Computed values

Formula; Symmetry; System; Method; Result; measured
AcBaNO3Si(101) surface; Pnma, orthorhombic; -; r²SCAN; surface energy 1.0 J/m2; -
rock-salt LaSb; -; -; r²SCAN+rVV10; energy of formation -1.5 eV/atom; formation enthalpy = -261.1 kJ/mol (300 K, direct-reaction isoperibol calorimetry)
CaPbSb2O7; Imma; -; r²SCAN; net moment 0.0 μB/atom; -
TaNbN2; Pmm2; (001) surface; RPBE; adsorption energy of N by RPBE -1.23 eV; -
Li2Mo2O7; P-1, triclinic; -; r²SCAN+U+rVV10; bulk modulus 59 GPa; -
Al8F48InK8Na7Rb8; Fm-3m, cubic; -; r²SCAN; "hole self-trapping energy 1.72 eV; depth of the self-trapped hole's level 3.48 eV"; -
IrZr; Pnma, orthorhombic; -; r²SCAN; volume 18 Å³/atom; IrZr (Pm-3m): volume = 18.26 Å³/atom (diffraction)
KSbO2; C2/c; -; the study of doping limits (r²SCAN+rVV10, against HSE06's band edges); p-type doping limit above the valence-band top 0.25 eV; -